First-principles data

When TiHf2VO8 (C222) is calculated with r2SCAN, the spin polarization around the Fermi energy is 98.55 % and the largest on-site spin moment is 0.876 Bohr magnetons. We ran SCAN+rVV10 on C14H12F12I2N2 (P-1) (at 4 GPa) (remark: doubtful) and found that its hole effective mass m_h* harmonically averaged over directions is 3.394 m_0. When CdNa2Se4Si (I-42m) is calculated with PET-MAD-S 1.6 (machine-learned potential), the average volume per atom is 28 Å³ per atom. We ran PBEsol on Al2As5In4N (P3m1) and found that its ΔH_f is -0.2 eV per atom. We ran PBEsol on CsCuSe (P6_3/mmc) and found that its CBM effective mass is 0.08 m_0. When N2Sr3 (C2/m) (+1.5% uniaxial strain along [100]) is calculated with PBEsol, the CBM effective mass is 0.23 m_0. We ran SCAN on CrN4V2W (P3m1) (P3m1 order with 14% unlike pairs) (remark: doubtful: it includes the strain energy of another functional's geometry) and found that its ΔE relative to the P-6m2 ordered structure (18% unlike pairs) is 4.767 meV atom⁻¹. We ran PET-OMat-S (machine-learned potential) on Al2Co3Ir2Pt (Pmmm) and found that its ΔH_f is -0.3 eV per atom. We ran rSCAN on Cu2FeS4Sn (Fmm2) (remark: doubtful: it includes the strain energy of another functional's geometry) and found that its ΔH_f is -0.5 eV per atom. Measurements on Cu2FeS4Sn (I-42m) find a formation enthalpy of -417.3 kJ/mol (298.15 K, calorimetry of reaction from binary sulfides). We ran PET-MAD-S 1.6 (machine-learned potential) on MoNbPt2Si6W (P1) (P1 order with 100% unlike pairs) and found that its S-wave velocity of the polycrystalline material is 2.853 km s⁻¹ and its Debye temperature (elastic) is 389.5 K. We ran MEAM (force field) on MnNi5 (Cmmm) (remark: without LO-TO splitting) and found that its highest Γ-point phonon frequency is 317 cm-1. We ran HSE06 on La3Al4Ge2 (C2/m) and found that its Debye temperature (elastic) is 385.1 K. We ran r2SCAN on Pb2SSe (P4/mmm) (+4.5% shear strain between [001] and [110]) and found that its E_strained − E_unstrained is 3.385 meV atom⁻¹ and its shear stress is 0.859 GPa. When Ir8Mg (I4/mmm) is calculated with GFN1-xTB (tight binding), the average volume per atom is 16 Å³ per atom. We ran PBEsol on InPd5Zr (P4/mmm) and found that its ΔH_f is -0.6 eV per atom. We ran PET-OMat-S (machine-learned potential) on Al6TaV (Cmmm) (-2% biaxial strain in the (010) plane) and found that its E_strained − E_unstrained is 12.32 meV atom⁻¹ and its average in-plane stress (σ_xx + σ_yy)/2 (tensile > 0) is -6.700 GPa. We ran PBEsol on CdPb2S4Sn (Cmmm) (remark: without LO-TO splitting) and found that its highest Γ-point phonon frequency is 260 cm-1. We ran PBEsol on F6GaKNi (P312) (spins 120° spiral) and found that its mean distance to the closest neighbouring atom is 2.005 Å. When HfS2Se2Zr (Cm) is calculated with optB88-vdW (remark: doubtful: it includes the strain energy of another functional's geometry), the ΔH_f is -1.6 eV per atom. When S8TaWZr2 (P3m1) is calculated with r2SCAN+D3(BJ), the ΔH_f is -1.3 eV per atom. We ran mBEEF on AgMo2O8Y (P-3m1) and found that its calculated bandgap is 3.8 eV. We ran HSE06+D3(BJ) on C10H12Cl2CuN4O2 (P-1) and found that its largest on-site spin moment is 0.679 Bohr magnetons. When C40 Si2Ta (+0.75% biaxial strain in the (0001) plane) is calculated with SCAN, the calculated bandgap is 0.0 eV. As measured, unstrained Si2Ta (P6222) has a band gap of 0 eV (a metal, no gap). When Fe2Ni (P-3m1) is calculated with PBEsol (remark: doubtful), the spin polarization around the Fermi energy is -48.11 %. When Al5CoNb (P4/mmm) is calculated with BEEF-vdW, the average volume per atom is 15 Å³ per atom. We ran LDA on S3W (Pm-3m) and found that its average volume per atom is 24 Å³ per atom. When AlCuTa (Imma) is calculated with r2SCAN+rVV10, the D(E) averaged from about 0.2 eV below to about 0.2 eV above E_F is 0.482 states/eV per atom. When Cd3HgSSe3 (P3m1) is calculated with PBEsol, the bulk modulus K is 54 GPa. When CuIn2Sb (Amm2) is calculated with PET-OMat-S (machine-learned potential), the G_VRH is 14.13 GPa, the E_VRH is 38.42 GPa, the ν_VRH is 0.359, the longitudinal wave speed c_L in a polycrystal is 3.148 km s⁻¹, the S-wave velocity of the polycrystalline material is 1.475 km s⁻¹ and the Debye temperature (elastic) is 165.8 K. We ran r2SCAN on BiGe2LaO6 (R-3) (on the lattice of LaSn2BiO6) and found that its calculated bandgap is 1.6 eV. When As2GaIn5Sb4 (Cm) is calculated with PET-OMat-S (machine-learned potential), the G_VRH is 21.89 GPa, the E_VRH is 55.80 GPa, the ν_VRH is 0.274, the Vickers hardness (empirical model) is 3.306 GPa, the longitudinal wave speed c_L in a polycrystal is 3.622 km s⁻¹ and the S-wave velocity of the polycrystalline material is 2.019 km s⁻¹. When Au3Mg4Sb (I4/mmm) is calculated with HSE06, the D(E) averaged from about 0.2 eV below to about 0.2 eV above E_F is 0.213 states/eV per atom, the G_VRH is 27.92 GPa, the E_VRH is 74.07 GPa, the elastic stiffness coefficient c11 is 113.3 GPa, the elastic stiffness coefficient c12 is 45.58 GPa and the elastic stiffness coefficient c13 is 55.45 GPa.